{"formula": "LiNbO3-type TaLiO3", "xc": "PBEsol", "remark": "without LO-TO splitting", "highest Γ-point phonon frequency [cm^-1]": 907}
{"formula": "MgZnSc4O8", "sg": "F-43m", "xc": "MACE-MPA-0 (machine-learned potential)", "remark": "without LO-TO splitting", "highest Γ-point phonon frequency [cm^-1]": 588}
{"formula": "NiRuCl6", "case": "isolated sheet, under an in-plane biaxial strain of +0.5%", "xc": "MACE-MPA-0 (machine-learned potential)", "remark": "without LO-TO splitting", "highest Γ-point phonon frequency [cm^-1]": 304}
{"formula": "MnPbSr2O6", "sg": "P-3m1", "xc": "PBEsol", "remark": "not the ground state; without LO-TO splitting", "highest Γ-point phonon frequency [cm^-1]": 616}
{"formula": "Al2In2Sb3As", "sg": "R3m", "case": "cell parameters taken from Ga2Al2Sb3As", "xc": "PBE", "remark": "without LO-TO splitting", "highest Γ-point phonon frequency [cm^-1]": 373}
{"formula": "zinc-blende CdS", "sg": "F-43m", "case": "at 2 GPa", "xc": "PBEsol", "remark": "without LO-TO splitting", "highest Γ-point phonon frequency [cm^-1]": 248, "measured": "CdS (F-43m): highest zone-centre phonon 246 cm⁻¹ (film, 4.1 nm, 100 K, in situ resonant Raman)"}
{"formula": "CaF2-type CoSi2", "case": "under 6 GPa pressure", "xc": "PBE", "remark": "without LO-TO splitting", "highest Γ-point phonon frequency [cm^-1]": 351}
{"formula": "Ru2SnPb3O9", "sg": "P4/mmm", "xc": "MACE-MPA-0 (machine-learned potential)", "remark": "without LO-TO splitting", "highest Γ-point phonon frequency [cm^-1]": 705}
{"formula": "rhombohedral ScCuO2", "xc": "PBE", "remark": "without LO-TO splitting", "highest Γ-point phonon frequency [cm^-1]": 666}
{"formula": "rock-salt NaF", "sg": "Fm-3m", "xc": "PBE+D3", "remark": "without LO-TO splitting", "highest Γ-point phonon frequency [cm^-1]": 245, "measured": "highest zone-centre phonon 250.5 cm⁻¹"}
{"formula": "WNb3", "sg": "P4/mmm", "case": "-0.8% biaxial strain in the (100) plane", "xc": "PBEsol", "remark": "without LO-TO splitting", "highest Γ-point phonon frequency [cm^-1]": 247}
{"formula": "Sc5InN6", "sg": "R32", "xc": "PBE", "remark": "without LO-TO splitting", "highest Γ-point phonon frequency [cm^-1]": 613}